Calculated properties

1. hexagonal hafnium silicate (HfSiO$_4$) (P$\bar{6}$m2): PBEsol average electron effective mass 0.65 m₀
2. BaSe2 (I4/mmm): LDA mean atomic volume 30.4 A^3/atom [expt.: BaSe2 (C2/c): volume = 33.10 Å³/atom (diffraction)]
3. WVS2Se2 (P3m1): rev-vdW-DF2 mean atomic volume 18.9 A^3/atom
4. trigonal Pt$_2$NbS$_2$Te$_4$ (P3m1), ε$_{biax}$ = +1% in the (0001) plane: LDA average DOS within approximately ±0.2 eV of the Fermi level 0.588 states/eV per atom
5. rocksalt cesium hydride (Fm$\bar{3}$m): MACE-MPA-0 (machine-learned potential) (remark: without LO-TO splitting) highest phonon wavenumber at q = 0 (without LO–TO splitting) 506 cm⁻¹
6. hexagonal InCu$_2$Ag$_3$ (P$\bar{6}$m2), ε$_{biax}$ = -1.5% in the (0001) plane: PET-OMat-S (machine-learned potential) elastic strain energy 3.308 meV atom⁻¹, average of the two in-plane principal stresses (tension taken as positive) -1.993 GPa
7. tetragonal CsPb2Br5 (I4/mcm): HSE06@PBE computed band-gap energy 3.94 eV [expt.: optical gap = 3.4 eV (tetragonal layered, single crystal, UV-vis absorption)]
8. CrWVO6 (P-421m): MACE-MPA-0 (machine-learned potential) mean atomic volume 11.2 A^3/atom
9. monoclinic MoW$_3$S$_5$Se$_3$ (Pm), P = 4 GPa: GFN1-xTB (tight binding) (remark: doubtful) average electron effective mass 0.76 m₀
10. orthorhombic Bi$_3$GaIn$_2$ (C222), ε$_{biax}$ = -1.6% in the (100) plane: PBEsol average DOS within approximately ±0.4 eV of the Fermi level 0.382 states/eV per atom, average of the two in-plane principal stresses (tension taken as positive) -1.043 GPa
11. SnO (Pmn21): HSE06@PBE computed E$_g$^dir 2.728 eV [expt.: SnO (P4/nmm): smallest direct gap = 2.27 eV]
12. trigonal Sn$_2$In$_4$Au$_3$ (P$\bar{3}$m1), ordering with P$\bar{3}$m1 symmetry, 33% of pairs unlike: LDA (remark: doubtful: it includes the strain energy of another functional's geometry) relative energy vs. P3m1 ordering 0.874 meV atom⁻¹